formula & symmetry & case & method & remark & result & measured \\
\hline
ordered Mg₀.₄Zn₀.₆Te & #44 & - & HSE06 & - & cell volume per atom 31 Å³/atom & - \\
GeSc₄Se₃ & #65 & - & HSE06 & - & cell volume per atom 20 Å³/atom & - \\
ordered Co₂AlSi₁.₅Ge₀.₅ & #8 & at a pressure of 15 GPa & r2SCAN & - & unit-cell edge length a 11.24 Å; unit cell dimension b 3.819 Å; cell length c 6.620 Å; D_calc 6.457 g/cm3; mean distance to the closest neighbouring atom 2.245 Å; minimum distance from Ge to its nearest neighbors 2.241 Å & - \\
Al₂FeOTi₄ & #164 & - & SevenNet-l3i5 (machine-learned potential) & - & elastic tensor component C44 44.98 GPa; ν (Hill average) 0.330; aggregate compressional wave velocity V_P 5.907 km/s; polycrystalline shear wave velocity 2.975 km/s; elastic Debye temperature θ_D 405.2 K & - \\
delafossite LaCuO2 & R-3m & +3% biaxial strain in the (11-20) plane, other dimensions held & vdW-DF & - & calculated E_gap 2.5 eV & - \\
CoIn₆ & #123 & -1% axial strain in the [100] direction & HSE06 & - & density of states within about 0.2 eV of the Fermi energy 0.487 states/eV per atom; energy difference ΔE with respect to the unstrained lattice 0.555 meV per atom; σ_uniaxial (tensile > 0) -0.743 GPa & - \\
Hg₃Ni₂Zr & #191 & - & PBEsol & - & density of states within about 0.2 eV of the Fermi energy 0.774 states/eV per atom & - \\
PbTiO3 & Amm2 & - & WC & - & calculated lowest direct band-gap energy E_dir 2.364 eV & - \\
CdCu₂S₄Si & #31 & - & r2SCAN & - & median photon energy of the optical transitions 5.816 eV & - \\
TiInBr6 & R-3 & - & r2SCAN & - & density of states within about 0.2 eV of the Fermi energy 0.345 states/eV per atom & - \\
O₈Pt₄Zn & #166 & - & r2SCAN & - & D_calc 9.532 g/cm3; mean distance to the closest neighbouring atom 2.065 Å; unit-cell edge length a 6.299 Å; cell length c 14.81 Å; mean distance between the platinum site and the 6 closest atoms 2.097 Å & - \\
GaMoZr₄ & #124 & - & MACE-MPA-0 (machine-learned potential) & - & formation energy from the elements -0.2 eV per atom & - \\
C₆H₁₀Cl₄N₄Pt & #2 & - & HISS & - & calculated lowest direct band-gap energy E_dir 4.859 eV & - \\
GeMn & #198 & biaxial ε_∥ = +1%, (111) plane & PBEsol & - & unit-cell edge length a 4.700 Å; D_calc 8.165 g/cm3; mean distance to the closest neighbouring atom 2.393 Å; minimum distance from Ge to its nearest neighbors 2.373 Å; largest Ge–ligand distance in the first coordination shell 2.930 Å; perpendicular strain ε_⊥ along the (111) normal -0.783 % & unstrained GeMn (B20 (FeSi type), P213): a = 4.795 Å (X-ray powder diffraction) \\
ClGeH₃ & #36 & - & rev-vdW-DF2 & - & conduction-band effective mass 0.58 m₀ & - \\
CsS₂Sc & #166 & - & HSE06 & - & calculated lowest direct band-gap energy E_dir 3.459 eV; hole effective mass (harmonic mean over directions) 0.514 m₀ & - \\
Hf₄Ir₃Mo & #139 & - & r2SCAN+SOC & doubtful: it includes the strain energy of another functional's geometry & formation energy from the elements -0.9 eV per atom & - \\
PtSe₃TeZr & #6 & +0.75% axial strain in the [001] direction & mTASK & - & calculated lowest direct band-gap energy E_dir 0.203 eV & - \\
C₇H₄Cl₂O & #4 & biaxial ε_∥ = -1.5%, (001) plane & HSE06+D3 & - & cell volume per atom 13 Å³/atom & unstrained C7H4Cl2O (P21): volume 12.56 Å³/atom (120 K, diffraction) \\
SrAl6 & P4/mmm & - & rMS-RPBEl & - & density of states within about 0.2 eV of the Fermi energy 0.312 states/eV per atom & - \\
FePd₁₂Pt₃ & #123 & - & PBEsol & - & cell volume per atom 14 Å³/atom & - \\
As₂CsMg₄P & #123 & - & LDA & - & formation energy from the elements -0.7 eV per atom & - \\
Br₂HfI₂ & #65 & - & r2SCAN+D3(BJ) & - & D_calc 5.588 g/cm3; mean distance to the closest neighbouring atom 2.667 Å; unit-cell edge length a 8.770 Å; unit cell dimension b 9.886 Å; cell length c 4.059 Å; mean distance between the hafnium site and the 6 closest atoms 2.767 Å & - \\
C14H16Cl2N2O6 & P-1 & at 4 GPa & LDA & - & calculated lowest direct band-gap energy E_dir 1.302 eV & - \\